Calculations on tetragonal In₂BC₂ (I4/mmm) with PET-OMat-S (machine-learned potential) (remark: without LO-TO splitting) yield a maximum zone-center phonon frequency (no LO-TO splitting) of 1447 cm⁻¹.
Calculations on monoclinic MgAu₂F₈ (C2/m) (ε_biax = -1.5% in the (001) plane) with r2SCAN+D3(BJ) (remark: without LO-TO splitting) yield a maximum zone-center phonon frequency (no LO-TO splitting) of 631 cm⁻¹.
With PET-MAD-S 1.6 (machine-learned potential), we obtain for rhombohedral ordered Cd₀.₈Hg₀.₂S₀.₂Se₀.₈ (R3m) (remark: without LO-TO splitting) a maximum zone-center phonon frequency (no LO-TO splitting) of 270 cm⁻¹.
With DFT (PBEsol), we obtain for rhombohedral In₇As₂Sb₅ (R3m) (-0.75% [112̄0] uniaxial strain) (remark: without LO-TO splitting) a maximum zone-center phonon frequency (no LO-TO splitting) of 204 cm⁻¹.
With DFT (r2SCAN), we obtain for monoclinic La₃Y₃InGa₂Ge₃ (C2) (biaxially strained by +3% in the (001) plane, cell otherwise fixed) (remark: without LO-TO splitting) a maximum zone-center phonon frequency (no LO-TO splitting) of 169 cm⁻¹.
With hybrid DFT (HSE06), we obtain for trigonal MgRh₂O₆ (P3̄1m) (remark: without LO-TO splitting) a maximum zone-center phonon frequency (no LO-TO splitting) of 641 cm⁻¹.
With DFT (PBEsol), we obtain for trigonal LaHfNi₂Ge₂ (P3̄m1) (remark: without LO-TO splitting) a maximum zone-center phonon frequency (no LO-TO splitting) of 247 cm⁻¹.
Calculations on triclinic ScAsS₂ (P1) with DFT (r2SCAN) (remark: without LO-TO splitting) yield a maximum zone-center phonon frequency (no LO-TO splitting) of 375 cm⁻¹.
With DFT (PBEsol), we obtain for MgHgZnS3 (Cm) (remark: without LO-TO splitting) a maximum zone-center phonon frequency (no LO-TO splitting) of 350 cm⁻¹.
Calculations on orthorhombic Cd₂Pb₃S₃Se₂ (Imm2) with DFT (r2SCAN) (remark: without LO-TO splitting) yield a maximum zone-center phonon frequency (no LO-TO splitting) of 250 cm⁻¹.
Calculations on orthorhombic LaMoN₃ (Pmc2₁) (-1.6% [010] uniaxial strain) with DFT (PBEsol) (remark: without LO-TO splitting) yield a maximum zone-center phonon frequency (no LO-TO splitting) of 924 cm⁻¹.
With PET-OMat-S (machine-learned potential), we obtain for chalcopyrite ZnGeAs₂ (ε_biax = +2.4% in the (110) plane) (remark: without LO-TO splitting) a maximum zone-center phonon frequency (no LO-TO splitting) of 251 cm⁻¹. Measurements on unstrained ZnGeAs2 (I-42d) find a highest zone-centre phonon of 276 cm⁻¹ (room-temperature micro-Raman).
With rVV10, we obtain for WF5 (C2/c) (remark: without LO-TO splitting) a maximum zone-center phonon frequency (no LO-TO splitting) of 687 cm⁻¹. Measurements on WF5 (C2/m) find a highest zone-centre phonon of 751 cm⁻¹ (powder, 295 K, ATR infrared spectroscopy).
With MACE-MPA-0 (machine-learned potential), we obtain for LaPt2AgSi2 (P-3m1) (remark: without LO-TO splitting) a maximum zone-center phonon frequency (no LO-TO splitting) of 268 cm⁻¹.
With AM05, we obtain for tetragonal MgScGe₂ (P4/mmm) (remark: without LO-TO splitting) a maximum zone-center phonon frequency (no LO-TO splitting) of 277 cm⁻¹.
Calculations on rocksalt GaTe with hybrid DFT (HSE06) (remark: without LO-TO splitting) yield a maximum zone-center phonon frequency (no LO-TO splitting) of 75 cm⁻¹. Measurements on GaTe (monoclinic layered, C2/m) find a highest zone-centre phonon of 283 cm⁻¹ (single crystal, 300 K, micro-Raman).
With DFT (r2SCAN), we obtain for LiAlSn2O6 (R3) (remark: without LO-TO splitting) a maximum zone-center phonon frequency (no LO-TO splitting) of 723 cm⁻¹.
Calculations on CaZnSn (P63mc) (at 0.5 GPa) with hybrid DFT (HSE06) (remark: without LO-TO splitting) yield a maximum zone-center phonon frequency (no LO-TO splitting) of 226 cm⁻¹.
With LC-ωPBE, we obtain for cubic Sr₄In₆O₁₂Te (I4̄3m) (remark: without LO-TO splitting) a maximum zone-center phonon frequency (no LO-TO splitting) of 721 cm⁻¹.
Calculations on tetragonal AgZn₂InSe₄ (I4̄2m) (biaxially strained by -4.5% in the (001) plane, cell otherwise fixed) with hybrid DFT (HSE06) (remark: without LO-TO splitting) yield a maximum zone-center phonon frequency (no LO-TO splitting) of 251 cm⁻¹.
With DFT (PBEsol), we obtain for orthorhombic Mn₂Co₃Al (Cmmm) (ε_biax = +0.75% in the (100) plane) (remark: without LO-TO splitting) a maximum zone-center phonon frequency (no LO-TO splitting) of 383 cm⁻¹.
Calculations on rhombohedral ZrSn₃S₆Se₂ (R3̄m) with DFT (PBEsol) (remark: without LO-TO splitting) yield a maximum zone-center phonon frequency (no LO-TO splitting) of 319 cm⁻¹.
With optB88-vdW, we obtain for trigonal HfSeTe (P3m1) (biaxially strained by +3% in the (0001) plane, cell otherwise fixed) (remark: without LO-TO splitting) a maximum zone-center phonon frequency (no LO-TO splitting) of 178 cm⁻¹.
With DFT (PBEsol), we obtain for rhombohedral CdBe₃S₄ (R3m) (0.5 GPa) (remark: without LO-TO splitting) a maximum zone-center phonon frequency (no LO-TO splitting) of 644 cm⁻¹.